At the DFT-r2SCAN level, orthorhombic ZnSr2PAs (space group Cmc21, No. 36) shows a hole effective mass mh* harmonically averaged over directions of 0.349 mₑ.
According to DFT-HSE06, tetragonal La2Mg3Ba (space group P4/mmm, No. 123) (-1.5% uniaxial strain along [110]) (remark: without LO-TO splitting) has a top zone-centre optical mode of 201 cm⁻¹.
At the DFT-HSE06 level, trigonal BiTaBaO6 (space group P312, No. 149) shows a min. optical phonon freq. at Γ (imag. as negative) of 67.52 cm⁻¹.
At the DD-r2SCANH level, SnSiO4 (space group I-4) (+4.5% biaxial strain in the (001) plane) shows a theoretical Eg (direct) of 7.967 eV.
According to PBEsol+DMFT, trigonal TiW2Si2C5 (space group P3m1, No. 156) has a largest persistent d-electron local moment in the paramagnet of 0.086 μB, a max. instantaneous d moment of 1.471 μB and a quasiparticle mass renormalization of 1.025.
According to PET-OMat-S (machine-learned potential), double perovskite tricalcium tungstate (-1.2% biaxial strain in the (100) plane) has a volume of 13.2 Å3/atom. Experimentally, unstrained Ca3WO6 (P21/c) has a volume of 12.91 Å³/atom (diffraction).
At the r2SCAN+rVV10 level, rhombohedral ReWTe4 (space group R3m, No. 160) shows a formation enthalpy of 0.06 eV/atom.
At the AM05 level, monoclinic PdMoSe4 (space group P21/c, No. 14) shows an electronic density of states near the Fermi level (within about 0.4 eV) of 0.569 states/eV per atom.